Calculated properties

* cubic Cr1 H6 Rb3 [Fm$\bar{3}$m, cubic], (110) surface plane, 12.3 Å film: r2SCAN theoretical band gap 2.45 eV
* cubic barium stannate: SevenNet-0 (machine-learned potential) cell volume per atom 14.7 Å^3/atom; vs expt.: volume = 13.87 Å³/atom (diffraction)
* triclinic B2 Rb2 Se7 [P$\bar{1}$, triclinic], Al$_{B}$ center, 1 in 8: HSE06 substitutional energy -1.67 eV
* tetragonal Al9 Ni1 Ru2 Ti4 [P4mm, tetragonal], neutral V$_{Ru}$ center (site 1 of 2), 32-atom cell, from the pure elements: r2SCAN energy of formation 1.84 eV
* tetragonal copper bismuth oxide (Bi$_2$CuO$_4$) [I4/mmm, tetragonal], (100) surface plane, 3.9 Å film: r2SCAN density of electronic states g(E) within roughly 0.2 eV on either side of the Fermi level 0.208 states/eV per atom
* tetragonal Ga2 Mn1 Pd1 [P4/mmm, tetragonal]: HSE12s density of electronic states g(E) within roughly 0.2 eV on either side of the Fermi level 0.261 states/eV per atom, spin polarization near the Fermi level 7.66 %, max. atomic spin moment m$_s$ 3.816 Bohr magnetons
* In2Ga2Se5Te [Cm], sheet, 2 layers: r²SCAN+D4 (remark: doubtful) ionization potential (IP) 5.98 eV
* monoclinic S1 Se1 Sn1 [C2, monoclinic], neutral Se$_{S}$ center, 36-atom cell, from the pure elements: MS0 (remark: doubtful: it includes the strain energy of another functional's geometry) energy of formation 0.11 eV